DFT results

## Zn2Hg2Se3Te (space group Pm, monoclinic)
PBEsol results
a: 7.006 Å
b: 4.207 Å
unit-cell edge length c: 7.276 Å
density ρ: 6.941 g/cm3
average nearest-neighbor distance: 2.542 Å
angle β between the conventional lattice vectors a and c: 90.02 degrees

## RuO2 (space group P42/mnm), -2.4% biaxial strain in the (001) plane
r²SCAN results
a: 4.375 Å
unit-cell edge length c: 3.167 Å
density ρ: 7.292 g/cm3
average nearest-neighbor distance: 1.904 Å
shortest O nearest-neighbour distance: 1.904 Å
distance from O to its farthest first-shell neighbor: 1.980 Å
experimental value: unstrained RuO2 (rutile, P42/mnm): density = 6.97 g/cm³; unstrained RuO2 (tetragonal, P42/mnm): a = 4.51, c = 3.11 Å

## NiHgAl4 (space group R-3m, rhombohedral), -1% (0001) biaxial strain
PBEsol results
a: 4.096 Å
unit-cell edge length c: 21.33 Å
density ρ: 5.904 g/cm3
average nearest-neighbor distance: 2.431 Å
shortest Hg nearest-neighbour distance: 2.663 Å
distance from Hg to its farthest first-shell neighbor: 2.859 Å

## layered LiMoO2 (space group R-3m, rhombohedral)
PBEsol results
a: 2.761 Å
unit-cell edge length c: 16.04 Å
density ρ: 6.349 g/cm3
average nearest-neighbor distance: 2.065 Å
experimental value: a = 2.866, c = 15.474 Å (neutron powder diffraction)

## antiperovskite Sr3SnO (space group Pm-3m, cubic)
PBEsol results
a: 5.099 Å
density ρ: 4.979 g/cm3
average nearest-neighbor distance: 2.761 Å
experimental value: a = 5.138 Å (cubic antiperovskite, X-ray diffraction), density = 4.78 g/cm³ (perovskite type)

## SiGeC14 (space group Imm2), +3% biaxial strain in the (001) plane
PBE results
a: 5.535 Å
b: 5.618 Å
unit-cell edge length c: 7.682 Å
density ρ: 3.738 g/cm3
average nearest-neighbor distance: 1.618 Å
shortest C nearest-neighbour distance: 1.545 Å

## MgPb2Se2Te (space group Imm2, orthorhombic), -1.5% (010) biaxial strain
PBEsol results
a: 4.148 Å
b: 6.189 Å
unit-cell edge length c: 12.61 Å
density ρ: 7.429 g/cm3
average nearest-neighbor distance: 2.845 Å
shortest Pb nearest-neighbour distance: 2.918 Å

## 1T-tin(IV) selenide, -1% (0001) biaxial strain
PBE+D3(BJ) results
a: 3.796 Å
unit-cell edge length c: 6.064 Å
density ρ: 6.070 g/cm3
average nearest-neighbor distance: 2.716 Å
shortest Sn nearest-neighbour distance: 2.716 Å
distance from Sn to its farthest first-shell neighbor: 2.716 Å
experimental value: unstrained SnSe2 (CdI2 type (C6), P-3m1): a = 3.811 Å; unstrained SnSe2 (trigonal, P-3m1): density = 6.01 g/cm³